Calculated properties

Formula  Symmetry  System  Functional  Remark  Theoretical energy gap [eV]  experiment
cubic antiperovskite Ca₃GeO  Pm3̄m  -  HSE06 hybrid DFT  -  0.48  Ca3GeO (Imma): optical gap = 0.8 eV (from a Tauc plot for a direct gap, at room temperature, by diffuse reflectance, on a pressed powder)
InGaS2Te  Imm2  (010) surface, 15.0 Å film  DFT (PBEsol)  -  1.80  -
(112̄0)-oriented F₄KLu surface  R3̄m  film 5.9 angstroms in thickness  DFT (PBE)  -  5.83  -
(001)-oriented β-ClCs surface  -  film 10.3 angstroms in thickness  PBEsol+D3(BJ)  -  4.76  bulk ClCs (Pm-3m): band gap = 8.4 eV (approximate, exciton absorption not clearly separated, optical absorption)
(010)-oriented ordered Mg₀.₇₅Cd₀.₂₅O surface  C2/m  film 4.6 angstroms in thickness  DFT (PBE)  doubtful: the gap is so narrow that the bands may be crossed or inverted  0.14  -
3R-InSe  -  isolated sheet, 1L  DFT-LDA  -  1.65  InSe (gamma, layered, R3m): optical gap = 1.69 eV (few layers, 3 layers, 300 K, photoluminescence)
TiMoSi2  -  (100) film, about 8 Å thick (on the ordered crystal's own axes)  r2SCAN meta-GGA  -  0.00  -
LiGaCl4  C2/m  sheet, 1 layer  HSE06@PBE  -  4.57  -
(0001)-oriented alpha-quartz O₂Si surface  P3₂21  film 5.5 angstroms in thickness  DFT (PBEsol)  -  3.54  bulk O2Si (quartz, P3121): band gap = 9.0 eV (approximate)
BaNCSCl  P21/m  (010) surface, 9.1 Å film  r2SCAN meta-GGA  -  4.43  -
(110)-oriented Li₂MgTl surface  Fm3̄m  film 7.1 angstroms in thickness  DFT (PBEsol)  -  0.00  -
F₃LaLuN₃Y₂  Pm  -  HSE06@PBE  -  2.69  -
AlGa₂LuO₆  Cm  -  r2SCAN meta-GGA  -  3.46  -
(112̄0)-oriented CdF₄Sr surface  R3̄m  film 4.0 angstroms in thickness  HSE06@PBE  -  6.51  -
(100)-oriented anatase HfO₂ surface  I4₁/amd  film 6.0 angstroms in thickness  PBE0@PBE  -  6.59  bulk HfO2 (monoclinic, P21/c): band gap = 5.8 eV
Hg₄S₄Se₃TeZn₄  P3m1  -  DFT-LDA  -  0.00  -
Cu2InAlO4  P-3m1  -  DFT-LDA  -  0.64  -
(010)-oriented anticotunnite Na₂S surface  -  film 10.8 angstroms in thickness  DFT (PBE)  -  1.82  -
chalcopyrite As₂GeZn  -  -  r2SCAN meta-GGA  -  0.31  band gap = 1.15 eV (chalcopyrite, 300 K)
MgMoO₆PbSr  I4̄  -  HSE06 hybrid DFT  -  3.08  -
FTl-I  -  -  GLLB-SC  -  5.20  -
AlKO₆Ti₂  Amm2  -  DFT (PBEsol)  -  3.01  -
NaLi3I4  Pm-3m  -  HSE06@PBE  -  4.93  -
CsPbBr3  I4/mcm  (100) surface, 12.2 Å film  DFT (PBEsol)  -  2.19  -